First-principles data

Crystal	Space group	Method	Result	experiment
monoclinic BaAsSe2	C2, no. 5	r2SCAN+rVV10 and r2SCAN	frequency of the most intense Raman mode 228 cm⁻¹; percentage contribution of the strongest mode to the total integrated Raman intensity 23; Raman efficiency of the strongest peak 14000 ×10⁻⁹ per cm per sr; Raman scattering efficiency integrated over the whole spectrum 59000 ×10⁻⁹ per cm per sr; average electronic permittivity ε_el 7.03	-
orthorhombic Ba2ZnHfS5	Cmc2_1, no. 36	r2SCAN+rVV10 and r2SCAN	frequency of the most intense Raman mode 334 cm⁻¹; percentage contribution of the strongest mode to the total integrated Raman intensity 13; Raman efficiency of the strongest peak 190 ×10⁻⁹ per cm per sr; Raman scattering efficiency integrated over the whole spectrum 1500 ×10⁻⁹ per cm per sr; average electronic permittivity ε_el 5.70	-
rhombohedral Ca2Pt3O8	R-3m, no. 166	DFT (r2SCAN)	frequency of the most intense Raman mode 623 cm⁻¹; percentage contribution of the strongest mode to the total integrated Raman intensity 35; Raman efficiency of the strongest peak 490 ×10⁻⁹ per cm per sr; Raman scattering efficiency integrated over the whole spectrum 1400 ×10⁻⁹ per cm per sr; average electronic permittivity ε_el 5.20	-
hexagonal Ca(OH)Cl	P6_3mc, no. 186	DFT (r2SCAN)	frequency of the most intense Raman mode 3746 cm⁻¹; percentage contribution of the strongest mode to the total integrated Raman intensity 38; Raman efficiency of the strongest peak 55 ×10⁻⁹ per cm per sr; Raman scattering efficiency integrated over the whole spectrum 150 ×10⁻⁹ per cm per sr; average electronic permittivity ε_el 2.77	-
anti-K2NiF4-type Ca4Bi2O	-	r2SCAN+rVV10 and r2SCAN	frequency of the most intense Raman mode 163 cm⁻¹; percentage contribution of the strongest mode to the total integrated Raman intensity 49; Raman efficiency of the strongest peak 1300 ×10⁻⁹ per cm per sr; Raman scattering efficiency integrated over the whole spectrum 2600 ×10⁻⁹ per cm per sr; average electronic permittivity ε_el 8.70	-
orthorhombic Pb3O4	Pbam, no. 55	DFT (r2SCAN)	frequency of the most intense Raman mode 320 cm⁻¹; percentage contribution of the strongest mode to the total integrated Raman intensity 31; Raman efficiency of the strongest peak 1400 ×10⁻⁹ per cm per sr; Raman scattering efficiency integrated over the whole spectrum 4600 ×10⁻⁹ per cm per sr; average electronic permittivity ε_el 5.91	-
karrooite (MgTi2O5)	Cmcm, no. 63	DFT (r2SCAN)	frequency of the most intense Raman mode 155 cm⁻¹; percentage contribution of the strongest mode to the total integrated Raman intensity 22; Raman efficiency of the strongest peak 650 ×10⁻⁹ per cm per sr; Raman scattering efficiency integrated over the whole spectrum 2900 ×10⁻⁹ per cm per sr; average electronic permittivity ε_el 4.70	-
BaCa2MgSi2O8	P-3	DFT (r2SCAN)	frequency of the most intense Raman mode 876 cm⁻¹; percentage contribution of the strongest mode to the total integrated Raman intensity 42; Raman efficiency of the strongest peak 35 ×10⁻⁹ per cm per sr; Raman scattering efficiency integrated over the whole spectrum 83 ×10⁻⁹ per cm per sr; average electronic permittivity ε_el 3.14	-
rhombohedral SrMg3(CO3)4	R32, no. 155	DFT (r2SCAN)	frequency of the most intense Raman mode 1127 cm⁻¹; percentage contribution of the strongest mode to the total integrated Raman intensity 40; Raman efficiency of the strongest peak 35 ×10⁻⁹ per cm per sr; Raman scattering efficiency integrated over the whole spectrum 86 ×10⁻⁹ per cm per sr; average electronic permittivity ε_el 2.63	-
monoclinic Sr5W3O14	Cc, no. 9	DFT (r2SCAN)	frequency of the most intense Raman mode 798 cm⁻¹; percentage contribution of the strongest mode to the total integrated Raman intensity 16; Raman efficiency of the strongest peak 340 ×10⁻⁹ per cm per sr; Raman scattering efficiency integrated over the whole spectrum 2200 ×10⁻⁹ per cm per sr; average electronic permittivity ε_el 4.10	-
CdSiAsP	Cc	DFT (r2SCAN)	frequency of the most intense Raman mode 269 cm⁻¹; percentage contribution of the strongest mode to the total integrated Raman intensity 15; Raman efficiency of the strongest peak 420 ×10⁻⁹ per cm per sr; Raman scattering efficiency integrated over the whole spectrum 2800 ×10⁻⁹ per cm per sr; average electronic permittivity ε_el 10.45	-
tetragonal Zn2SnO4	P4_122, no. 91	DFT (r2SCAN)	frequency of the most intense Raman mode 658 cm⁻¹; percentage contribution of the strongest mode to the total integrated Raman intensity 58; Raman efficiency of the strongest peak 170 ×10⁻⁹ per cm per sr; Raman scattering efficiency integrated over the whole spectrum 290 ×10⁻⁹ per cm per sr; average electronic permittivity ε_el 4.09	Zn2SnO4 (Fd-3m): electronic permittivity = 4.06 (film, optical reflectance)
NaLa(CO3)2	Pmc21	DFT (r2SCAN)	frequency of the most intense Raman mode 251 cm⁻¹; percentage contribution of the strongest mode to the total integrated Raman intensity 9; Raman efficiency of the strongest peak 21 ×10⁻⁹ per cm per sr; Raman scattering efficiency integrated over the whole spectrum 220 ×10⁻⁹ per cm per sr; average electronic permittivity ε_el 2.91	-
monoclinic Ba2Ca(BO3)2	C2/m, no. 12	DFT (r2SCAN)	frequency of the most intense Raman mode 79 cm⁻¹; percentage contribution of the strongest mode to the total integrated Raman intensity 29; Raman efficiency of the strongest peak 45 ×10⁻⁹ per cm per sr; Raman scattering efficiency integrated over the whole spectrum 150 ×10⁻⁹ per cm per sr; average electronic permittivity ε_el 3.22	-
MgCd2Te3	Cc	r2SCAN+rVV10 and r2SCAN	frequency of the most intense Raman mode 55 cm⁻¹; percentage contribution of the strongest mode to the total integrated Raman intensity 33; Raman efficiency of the strongest peak 200 ×10⁻⁹ per cm per sr; Raman scattering efficiency integrated over the whole spectrum 590 ×10⁻⁹ per cm per sr; average electronic permittivity ε_el 6.44	-
tetragonal Ag2BeSnS4	I-4, no. 82	DFT (r2SCAN)	frequency of the most intense Raman mode 341 cm⁻¹; percentage contribution of the strongest mode to the total integrated Raman intensity 43; Raman efficiency of the strongest peak 7400 ×10⁻⁹ per cm per sr; Raman scattering efficiency integrated over the whole spectrum 17000 ×10⁻⁹ per cm per sr; average electronic permittivity ε_el 6.66	-
tetragonal KNiPS4	P4_2/mnm, no. 136	r2SCAN+rVV10 and r2SCAN	frequency of the most intense Raman mode 435 cm⁻¹; percentage contribution of the strongest mode to the total integrated Raman intensity 39; Raman efficiency of the strongest peak 400 ×10⁻⁹ per cm per sr; Raman scattering efficiency integrated over the whole spectrum 1000 ×10⁻⁹ per cm per sr; average electronic permittivity ε_el 4.20	-
alpha-Zn3(PO4)2	-	DFT (r2SCAN)	frequency of the most intense Raman mode 86 cm⁻¹; percentage contribution of the strongest mode to the total integrated Raman intensity 17; Raman efficiency of the strongest peak 27 ×10⁻⁹ per cm per sr; Raman scattering efficiency integrated over the whole spectrum 160 ×10⁻⁹ per cm per sr; average electronic permittivity ε_el 2.72	-
monoclinic Al2Se3	Cc, no. 9	r2SCAN+rVV10 and r2SCAN	frequency of the most intense Raman mode 158 cm⁻¹; percentage contribution of the strongest mode to the total integrated Raman intensity 42; Raman efficiency of the strongest peak 1100 ×10⁻⁹ per cm per sr; Raman scattering efficiency integrated over the whole spectrum 2500 ×10⁻⁹ per cm per sr; average electronic permittivity ε_el 5.50	-
Mg4P6N12Te	I-43m	DFT (r2SCAN)	frequency of the most intense Raman mode 690 cm⁻¹; percentage contribution of the strongest mode to the total integrated Raman intensity 52; Raman efficiency of the strongest peak 54 ×10⁻⁹ per cm per sr; Raman scattering efficiency integrated over the whole spectrum 100 ×10⁻⁹ per cm per sr; average electronic permittivity ε_el 3.88	-
monoclinic Y2Mo4O15	P2_1/c, no. 14	DFT (r2SCAN)	frequency of the most intense Raman mode 971 cm⁻¹; percentage contribution of the strongest mode to the total integrated Raman intensity 27; Raman efficiency of the strongest peak 310 ×10⁻⁹ per cm per sr; Raman scattering efficiency integrated over the whole spectrum 1100 ×10⁻⁹ per cm per sr; average electronic permittivity ε_el 3.41	-
rhombohedral PtS2	R-3m, no. 166	r2SCAN+rVV10 and r2SCAN	frequency of the most intense Raman mode 300 cm⁻¹; percentage contribution of the strongest mode to the total integrated Raman intensity 52; Raman efficiency of the strongest peak 29000 ×10⁻⁹ per cm per sr; Raman scattering efficiency integrated over the whole spectrum 57000 ×10⁻⁹ per cm per sr; average electronic permittivity ε_el 12.85	-
orthorhombic ZnSiO3 pyroxene	-	DFT (r2SCAN)	frequency of the most intense Raman mode 60 cm⁻¹; percentage contribution of the strongest mode to the total integrated Raman intensity 18; Raman efficiency of the strongest peak 28 ×10⁻⁹ per cm per sr; Raman scattering efficiency integrated over the whole spectrum 160 ×10⁻⁹ per cm per sr; average electronic permittivity ε_el 3.06	-
orthorhombic Cu3PSe2S2	Pmn2_1, no. 31	DFT (r2SCAN)	frequency of the most intense Raman mode 288 cm⁻¹; percentage contribution of the strongest mode to the total integrated Raman intensity 37; Raman efficiency of the strongest peak 29000 ×10⁻⁹ per cm per sr; Raman scattering efficiency integrated over the whole spectrum 79000 ×10⁻⁹ per cm per sr; average electronic permittivity ε_el 10.19	-
huntite-type YGa3(BO3)4	R32, no. 155	DFT (r2SCAN)	frequency of the most intense Raman mode 375 cm⁻¹; percentage contribution of the strongest mode to the total integrated Raman intensity 18; Raman efficiency of the strongest peak 8.4 ×10⁻⁹ per cm per sr; Raman scattering efficiency integrated over the whole spectrum 45 ×10⁻⁹ per cm per sr; average electronic permittivity ε_el 3.33	-
monoclinic LaInGeS4	P2_1, no. 4	r2SCAN+rVV10 and r2SCAN	frequency of the most intense Raman mode 351 cm⁻¹; percentage contribution of the strongest mode to the total integrated Raman intensity 41; Raman efficiency of the strongest peak 4700 ×10⁻⁹ per cm per sr; Raman scattering efficiency integrated over the whole spectrum 12000 ×10⁻⁹ per cm per sr; average electronic permittivity ε_el 6.47	-
γ-Ag3SI	-	DFT (r2SCAN)	frequency of the most intense Raman mode 69 cm⁻¹; percentage contribution of the strongest mode to the total integrated Raman intensity 34; Raman efficiency of the strongest peak 1500 ×10⁻⁹ per cm per sr; Raman scattering efficiency integrated over the whole spectrum 4400 ×10⁻⁹ per cm per sr; average electronic permittivity ε_el 7.36	-
orthorhombic CsB3O5	P2_12_12_1, no. 19	DFT (r2SCAN)	frequency of the most intense Raman mode 380 cm⁻¹; percentage contribution of the strongest mode to the total integrated Raman intensity 17; Raman efficiency of the strongest peak 12 ×10⁻⁹ per cm per sr; Raman scattering efficiency integrated over the whole spectrum 69 ×10⁻⁹ per cm per sr; average electronic permittivity ε_el 2.44	-
AlB2-type VB2	P6/mmm	DFT (r2SCAN)	frequency of the most intense Raman mode 936 cm⁻¹	-
tetragonal K5La4Si4O16F	I-4, no. 82	DFT (r2SCAN)	frequency of the most intense Raman mode 238 cm⁻¹; percentage contribution of the strongest mode to the total integrated Raman intensity 17; Raman efficiency of the strongest peak 32 ×10⁻⁹ per cm per sr; Raman scattering efficiency integrated over the whole spectrum 190 ×10⁻⁹ per cm per sr; average electronic permittivity ε_el 3.11	-
tetragonal SrAgSF	P4/nmm, no. 129	DFT (r2SCAN)	frequency of the most intense Raman mode 57 cm⁻¹; percentage contribution of the strongest mode to the total integrated Raman intensity 48; Raman efficiency of the strongest peak 340 ×10⁻⁹ per cm per sr; Raman scattering efficiency integrated over the whole spectrum 720 ×10⁻⁹ per cm per sr; average electronic permittivity ε_el 4.68	-
rhombohedral La2MgNiO6	R-3, no. 148	r2SCAN+U and r2SCAN	frequency of the most intense Raman mode 702 cm⁻¹; percentage contribution of the strongest mode to the total integrated Raman intensity 37; Raman efficiency of the strongest peak 2200 ×10⁻⁹ per cm per sr; Raman scattering efficiency integrated over the whole spectrum 5800 ×10⁻⁹ per cm per sr; average electronic permittivity ε_el 6.00	-